First-principles data

HSE06 run on AgCuAl2Se4 in I-42m, #121 finished: computed band gap = 1.76 eV
Boltzmann equation in PET-MAD, on a structure that the potential relaxed and DFT didn't run on Th2P2Te in P-3m1, temperature: 300, grain: 50 finished: mean lattice thermal conductivity at 300 K by the Boltzmann equation in a learned potential = 4.86 W/(m K), lattice thermal conductivity in its best direction at 300 K by the Boltzmann equation in a learned potential = 5.22 W/(m K), lattice thermal conductivity in its worst direction at 300 K by the Boltzmann equation in a learned potential = 4.16 W/(m K), ratio of the best direction's lattice thermal conductivity to the worst's at 300 K by the Boltzmann equation in a learned potential = 1.26, mean lattice thermal conductivity with one isotope of each element at 300 K by the Boltzmann equation in a learned potential = 4.92 W/(m K), mean width of the phonons, as a share of their frequency, at 300 K by the Boltzmann equation in a learned potential = 0.68 %
Boltzmann transport at a constant relaxation time (r2SCAN's bands fitted to HSE06's, with spin-orbit coupling) run on SrZrN2 in R-3m, #166, temperature: 300, bands: hse06, doping: 19 finished: Seebeck coefficient with 10¹⁹ holes per cm³ at 300 K from the bands alone = 270 μV/K, conductivity mass with 10¹⁹ holes per cm³ at 300 K = 0.57 mₑ, complexity factor with 10¹⁹ holes per cm³ at 300 K = 1.7, peak power factor with holes at 300 K for 10 fs = 6.5 μW/(cm K²), peak power factor with holes at 300 K for 10 fs along the best axis = 8.1 μW/(cm K²), ratio of the best axis's peak power factor with holes at 300 K to the worst axis's at that doping = 2.6
r2SCAN+rVV10 run on Zr2TiS3Br3 in Pmmn, wavelength: 633, thickness: 10 finished: least plasma energy over polarisations = 0.39 eV, ratio of the second-greatest to the greatest of the three principal plasma energies = 0.66, width of the clear window above the lowest plasmon = 0.21 eV, reflectance at 633 nm = 26 %, plasmonic quality −ε1/ε2 at 633 nm = 0.00, lightness L* = 51
r2SCAN run on Co2B in I4/mcm finished: net moment = 0.89 μB/atom; vs observed: saturation moment per atom = 0.507 μB (printed per 3d atom)
r2SCAN run on CsAlTiO4 in F-43m, #216 finished: volume = 19.8 Å³/atom
r2SCAN run on Sc2S3 in C2/m finished: volume = 21.7 Å³/atom
r2SCAN run on Zn(OH)2·H2O in P31c, #159 finished: lowest optical vibration at Γ = 46 cm⁻¹, highest vibration at Γ, with the longitudinal shift = 3635 cm⁻¹, mean frequency of the polar vibrations = 114 cm⁻¹
r2SCAN+rVV10 run on Ca8GeSb in P4mm, (201) surface finished: surface energy = 0.62 J/m2
HSE06 run on Rb2UWSb2O12 in Pmc2_1, #26 finished: bulk modulus in HSE06 = 91 GPa, shear modulus in HSE06 = 59 GPa, Young's modulus in HSE06 = 145 GPa
r2SCAN run on Y4RhH12 in Im-3m finished: largest atomic moment = 0.57 μB, magnetisation = 0.20 T, size of the spin polarisation at Fermi level = 20 %
rev-vdW-DF2 run on HfGeTe4 in Cm finished: volume = 32.4 Å³/atom; vs observed: HfGeTe4 (Cmc21): volume = 29.03 Å³/atom (290 K, diffraction)